First-principles data

Ag4Zn (space group Immm, No. 71) by r2SCAN meta-GGA => cell volume per atom 16.6 Å^3/atom
LaInAlSn (space group Pmmm, No. 47) by HISS+SOC (remark: doubtful) => density of states N(E) averaged over approximately EF ± 0.2 eV 0.505 states/eV per atom, mean Fermi speed 6.066 10⁵ m/s
InSbS3 (space group C2/m, No. 12) by LDA (VWN) => calculated minimum direct band gap 1.107 eV
SnZn4SSe4 (space group R3m, No. 160) by GGA-PBEsol => cell volume per atom 23.8 Å^3/atom
SO2 (space group P1) by HSE06+D3 => calculated minimum direct band gap 4.995 eV
SrBiPO6 (space group P312, No. 149) by AM05 => calculated electronic band gap 1.60 eV
Cd2Al2Se5 (space group P-3m1, No. 164), at the lattice parameters of Mg2Al2Se5 by HSE12s => calculated minimum direct band gap 1.624 eV
FeRhCoSi (space group F-43m), +2% uniaxial strain along [001], other dimensions held by HSE12s => calculated electronic band gap 0.00 eV
ordered AlSe0.5S0.5 (space group P3m1, No. 156), at the lattice parameters of Ga2SeS by HSE06+D3 => calculated electronic band gap 2.03 eV
antiperovskite tetracobalt nitride, (001) biaxial strain, ε = +2.4% by DFT-LDA => density of states N(E) averaged over approximately EF ± 0.2 eV 1.461 states/eV per atom, spin polarization near the Fermi level -75.67 %, highest spin moment of any atom 1.864 μ_B; vs measured: Co4N (Pm-3m): ordered moment = 1.48 μB (film, for Co, 300 K, XMCD)
Sr2MgO2ClBr (space group I4mm, No. 107) by GGA-PBEsol => mh* (harmonic average over directions) 1.626 m_e, G_VRH 34.66 GPa, aggregate Young's modulus Y (VRH) 84.06 GPa, C11 133.1 GPa, C12 60.73 GPa
Sc2YAl3N6 (space group P3m1, No. 156) by r2SCAN+rVV10 => ΔEf -1.68 eV atom⁻¹
Ti4B3C (space group Cm, No. 8) by BLYP (remark: doubtful: it includes the strain energy of another functional's geometry) => ΔE_mix vs. Cmcm TiB and Cmcm TiC 89.00 meV per atom
1T-platinum disulfide (space group P-3m1, No. 164), +0.75% [1-100]/[0001] shear strain by r2SCAN+D3(BJ) => energy relative to the unstrained structure 0.091 meV per atom, shearing stress 0.203 GPa
Tl2Pb2S3 (space group C2/m, No. 12), (001) biaxial strain, ε = +1% by r2SCAN+rVV10 => energy relative to the unstrained structure 1.154 meV per atom, mean in-plane normal stress in the tension-positive convention 0.678 GPa
Cd4Mg3Se2Te5 (space group R3m, No. 160) by r2SCAN meta-GGA => calculated electronic band gap 1.11 eV
ordered Ga0.25Al0.75N (space group C2/m, No. 12), external pressure of 4 GPa by HSE06 hybrid DFT => calculated electronic band gap 4.76 eV; vs measured: Ga0.25Al0.75N (alloy, wurtzite, P63mc): band gap = 5.25 eV (film, 300 K, deep-UV photoluminescence)
MnTe (space group Cmc21), -2.4% biaxial strain in the (100) plane by DD-RSH-CAM => calculated electronic band gap 3.07 eV; vs measured: unstrained MnTe (NiAs type, P63/mmc): band gap = 1.27 eV
LiCo2Si (space group Fm-3m, No. 225) by MACE-MPA-0 (machine-learned potential) => ΔEf -0.39 eV atom⁻¹
In2AlGa3P4Sb2 (space group Cm) by OFR2 (remark: doubtful: it includes the strain energy of another functional's geometry) => ΔE_mix vs. Cm InGa2P2Sb and Cm InAl2P2Sb 11.58 meV per atom
In5N2PAs2 (space group R3m) by PET-OMAD-S (machine-learned potential) => compression modulus 72 GPa
K2CuIrH6 (space group P-3m1, No. 164), (0001) biaxial strain, ε = +0.5% by mBJ => calculated minimum direct band gap 2.654 eV
SrTe (space group P63/mmc), at 6 GPa by PET-MAD-S 1.6 (machine-learned potential) => lowest q = 0 optical phonon frequency ν_opt (minus sign if imaginary) 99.62 1/cm
KLiZnTe2 (space group P3m1, No. 156) by GGA-PBEsol (remark: doubtful) => orientationally averaged electronic relative permittivity εr,∞ 6.473, directionally averaged long-wavelength refractive index 2.544